Computed values

Calculations on dichlorodifluoromethane [Fdd2] (under an applied pressure of 4 GPa) with r²SCAN+D3(BJ) yield a volume per atom of 15 Å³/atom.
Calculations on BeZn4Se4Te [R3m] with DFT-r2SCAN yield a volume per atom of 23 Å³/atom.
Measurements on unstrained CuZr2Sb3 (P-4m2) find a volume of 22.51 Å³/atom (diffraction). Calculations on CuZr2Sb3 [P-4m2] (+2% isotropic strain within the (001) plane) with SevenNet-l3i5 (machine-learned potential) yield a volume per atom of 23 Å³/atom.
Calculations on Na2ZnSnCl6 [R3] with WC yield a volume per atom of 24 Å³/atom.
Experiment gives H8NC3Cl (P21/c) a volume of 9.42 Å³/atom (296 K, diffraction). With MACE-MPA-0 (machine-learned potential), we obtain for H8NC3Cl [P2_1/c] a volume per atom of 10 Å³/atom.
With DFT-PBEsol, we obtain for CaTiIrAl [P4/nmm] a volume per atom of 17 Å³/atom.
Calculations on PbZn3S3Te [R3m] with DFT-r2SCAN yield a volume per atom of 24 Å³/atom.
Calculations on Li2MgBr4 [Cmmm] ([010] axis strained uniaxially by -0.8%) with DFT-HSE06 yield a volume per atom of 24 Å³/atom.
Calculations on NbAu [P4/mmm] (-1% isotropic strain within the (001) plane) with HISS yield a volume per atom of 17 Å³/atom.
With TM, we obtain for MnZn2 [P4/mmm] (remark: not the ground state) a volume per atom of 16 Å³/atom.
With r²SCAN+D3(BJ), we obtain for C10H10O4Te2 [P-1] (under an applied pressure of 1 GPa) a volume per atom of 11 Å³/atom.
Calculations on TiMoSiC3 [P3m1] with DFT-r2SCAN yield a volume per atom of 12 Å³/atom.